Simulation summary

Task: estimate the DFT-PBEsol result for Ru3Ni (space group Pmm2) (-1.5% biaxial strain in the (001) plane).
Answer: average DOS within approximately ±0.2 eV of the Fermi level 1.011 states/eV per atom, average band velocity magnitude at E_F 3.465 10⁵ m/s, E_strained − E_unstrained 11.56 meV/atom and mean in-plane stress (negative in compression) -9.462 GPa

Task: estimate the optB88-vdW result for rhombohedral NiZnCl₆ (space group R3̄, rhombohedral).
Answer: E_f -0.9 eV per atom

Q: What does DFT-PBEsol give for cubic AgPd₂Zn (space group Fm3̄m, cubic) (started as Fm-3m)?
A: The average DOS within approximately ±0.2 eV of the Fermi level is 0.202 states/eV per atom, the average band velocity magnitude at E_F is 8.991 10⁵ m/s, the G_VRH is 28.44 GPa, the VRH Young's modulus is 80.56 GPa, the second-order elastic constant C11 is 167.8 GPa and the second-order elastic constant C12 is 157.1 GPa.

Task: estimate the r²SCAN+rVV10 result for CaCu5-type YCo₅.
Answer: calculated electronic band gap 0.0 eV

Task: estimate the DFT-PBEsol result for rhombohedral ordered Mg₀.₅Zn₀.₅O (space group R3̄m, rhombohedral).
Answer: crystallographic density D_x 5.294 g/cm^3, mean nearest-neighbour distance 2.111 angstrom, length of lattice vector a 3.007 angstrom, unit cell dimension c 14.62 angstrom and minimum Zn–neighbor distance d_min 2.141 angstrom

Q: What does PET-OMat-S (machine-learned potential) give for tetragonal Sr₂RuPd₃Ga₄ (space group P4̄m2, tetragonal)?
A: The E_f is -0.6 eV per atom.

Q: What does DFT (LDA) give for Ba2Bi2O5 (space group Ima2) (-4.5% biaxial strain in the (001) plane)?
A: The calculated electronic band gap is 1.4 eV.

Q: What does DFT-HSE06 give for tetragonal V₂RhPd (space group P4/mmm, tetragonal)?
A: The wavenumber of the lowest-lying optical phonon at the Brillouin zone centre (negative if imaginary) is 99.44 cm⁻¹.

Task: estimate the DFT-r2SCAN result for orthorhombic Cs₂ZnCl₃F₂ (space group Amm2, orthorhombic) (+1% uniaxial strain along [010]).
Answer: mean atomic volume 27 Å3/atom

Q: What does MACE-MPA-0 (machine-learned potential) give for cubic LiZrPtGa (space group F4̄3m, cubic) (remark: without LO-TO splitting)?
A: The highest-frequency Γ mode without LO–TO splitting is 411 cm⁻¹.

Q: What does MACE-MPA-0 (machine-learned potential) give for trigonal ordered Mg₀.₅Cd₀.₅S₀.₂₅Se₀.₇₅ (space group P3m1, trigonal)?
A: The mean atomic volume is 28 Å3/atom.

Q: What does DFT-r2SCAN give for α-AgSbS2 (space group C2/c) (-2.4% biaxial strain in the (100) plane)?
A: The mean atomic volume is 24 Å3/atom.
Experimentally, unstrained AgSbS2 (C2/c) has a volume of 23.17 Å³/atom (diffraction).

Task: estimate the DFT-r2SCAN result for monoclinic CrTiN₂ (space group Pm, monoclinic) (on the lattice of CrWN2).
Answer: calculated electronic band gap 0.0 eV

Q: What does vdW-DF-C09 give for 3R-TaS₂ (space group R3m, rhombohedral)?
A: The average DOS within approximately ±0.2 eV of the Fermi level is 0.784 states/eV per atom and the average band velocity magnitude at E_F is 2.605 10⁵ m/s.

Q: What does TM give for orthorhombic ordered CdSn₀.₅Ge₀.₅As₂ (space group Ama2, orthorhombic) (remark: doubtful: it includes the strain energy of another functional's geometry)?
A: The ΔE relative to the I4̄2m configuration is 32.37 meV/atom.

Task: estimate the DFT-r2SCAN result for orthorhombic Co₅Ni₃Ag₂ (space group Amm2, orthorhombic) (on the lattice of Co5Ni3Cu2).
Answer: magnetic moment per atom 1.1 μB per atom

Task: estimate the LDA (VWN) result for rhombohedral CdSbP (space group R3m, rhombohedral).
Answer: average DOS within approximately ±0.2 eV of the Fermi level 0.367 states/eV per atom and average band velocity magnitude at E_F 8.575 10⁵ m/s

Q: What does DFT-PBEsol give for triclinic NaC₉H₇O₇ (space group P1̄, triclinic) (-1.5% uniaxial strain along [001], other dimensions held) (remark: doubtful: the cell isn't fully relaxed)?
A: The wavenumber of the lowest-lying optical phonon at the Brillouin zone centre (negative if imaginary) is 53.90 cm⁻¹, the ⟨ε_∞⟩ is 2.722 and the static refractive index n(0) averaged over directions is 1.650.

Task: estimate the DFT-PBEsol result for rhombohedral Zr₂Ti₂Ru₃N₇ (space group R3m, rhombohedral) (-1% biaxial strain in the (0001) plane).
Answer: average DOS within approximately ±0.4 eV of the Fermi level 0.387 states/eV per atom, E_strained − E_unstrained 3.388 meV/atom and mean in-plane stress (negative in compression) -4.880 GPa

Q: What does DFT-PBEsol give for monoclinic MgSc₂Se₂Te₂ (space group C2, monoclinic)?
A: The static ε_r is 9.

Q: What does DFT-r2SCAN give for tetragonal Ba₆InAu (space group I4/mmm, tetragonal)?
A: The mean atomic volume is 50 Å3/atom.

Q: What does DFT-PBEsol give for tetragonal SnSe (space group I4/mmm, tetragonal)?
A: The E_f is -0.4 eV per atom.
When SnSe (Pnma) is measured, the formation enthalpy is -21.5 kcal/mol (298 K).

Q: What does r²SCAN+SOC give for rhombohedral Hf₂GaC (space group R3m, rhombohedral) (at 2 GPa)?
A: The mean atomic volume is 16 Å3/atom.

Q: What does vdW-DF2 give for trigonal GaAl₂B₅N₈ (space group P3m1, trigonal)?
A: The average DOS within approximately ±0.4 eV of the Fermi level is 0.094 states/eV per atom.

Q: What does r²SCAN+D3(BJ) give for orthorhombic VW₃S₄Se₄ (space group Imm2, orthorhombic)?
A: The calculated electronic band gap is 0.0 eV.

Q: What does DFT-r2SCAN give for tetragonal Hf₄MoIr₃ (space group I4/mmm, tetragonal)?
A: The crystallographic density D_x is 16.53 g/cm^3, the mean nearest-neighbour distance is 2.823 angstrom, the length of lattice vector a is 4.656 angstrom, the unit cell dimension c is 12.85 angstrom and the mean distance between the hafnium site and the 8 closest atoms is 2.828 angstrom.

Q: What does r²SCAN+rVV10 give for monoclinic MgMnCl₄ (space group P2/m, monoclinic) (remark: doubtful)?
A: The average electron effective mass is 2.00 m_0.

Q: What does vdW-DF2 give for tetragonal La₃CuN₃ (space group P4/mmm, tetragonal)?
A: The bulk elastic modulus is 101 GPa.

Q: What does RPA@r²SCAN give for monoclinic VCr₂ (space group P2₁/m, monoclinic)?
A: The E_f is 0.0 eV per atom.

Task: estimate the DFT-PBEsol result for tetragonal PdAu₄Ag₃ (space group I4/mmm, tetragonal) (+1.2% biaxial strain in the (001) plane).
Answer: mean atomic volume 17 Å3/atom

Q: What does DFT-r2SCAN give for CoPt3 (space group Pm-3m) (-1.5% uniaxial strain along [110])?
A: The average DOS within approximately ±0.2 eV of the Fermi level is 0.771 states/eV per atom, the average band velocity magnitude at E_F is 4.225 10⁵ m/s, the spin polarisation near the Fermi level is -12.32 %, the maximum local spin moment is 2.272 μB, the E_strained − E_unstrained is -64.06 meV/atom and the axial stress under uniaxial loading (tensile positive) is -4.832 GPa.
In the lab, unstrained CoPt3 (Cu3Au type, Pm-3m) shows an ordered moment of 1.64 μB (for Co, atomically ordered).

Q: What does r²SCAN+D3(BJ) give for ZrSnS2Se2 (space group P3m1) (+2.4% biaxial strain in the (0001) plane, other dimensions held)?
A: The calculated lowest direct bandgap is 1.599 eV.